{"compound": "AsP", "space_group": "C2", "system": "sheet, 3 layers", "method": "PBE+D3(BJ)", "remark": "doubtful: the gap is so narrow that the bands may be crossed or inverted", "calculated lowest direct band-gap energy E_dir [eV]": 0.083, "experimental value": "bulk AsP (alloy, Cmce): band gap 0.23 eV (FTIR absorption)"}
{"compound": "zinc-blende InP", "space_group": "F-43m", "system": "(110) surface, 6.2 Å film", "method": "Vashishta (force field)", "γ_surf [J m-2]": 0.60, "experimental value": "surface energy 0.86 J/m² (single crystal, (110) face, indentation bend fracture)"}
{"compound": "Be3CdS2Te2", "space_group": "No. 160", "system": "(11-20) slab, 5.9 Å thick", "method": "PBE", "ionization energy [eV]": 5.56}
{"compound": "TaP4", "space_group": "No. 123", "system": "(101) slab, 10.8 Å thick", "method": "PBEsol", "DOS near EF (about ±0.2 eV) [states/eV per atom]": 0.453}